{"compound": "BeO2Rb2", "space_group": "I4/mmm, No. 139", "method": "PBEsol", "mean electron mass [electron masses]": 0.43}
{"compound": "high-temperature Ge3Ru2", "system": "at 6 GPa", "method": "PBEsol", "volume [Å³ per atom]": 14.6, "lab value": "Ge3Ru2 (P-4c2) at ambient pressure: volume 14.76 Å³/atom (diffraction)"}
{"compound": "VMnAl2", "space_group": "F-43m", "system": "-1% uniaxial strain along [110]", "method": "PET-OMat-S (machine-learned potential)", "energy relative to the unstrained cell [meV/atom]": 0.560, "uniaxial stress, positive in tension [GPa]": -1.391}
{"compound": "tetragonal AgInS2", "method": "r2SCAN", "highest zone-centre vibration of the computed cell [cm⁻¹]": 323.9}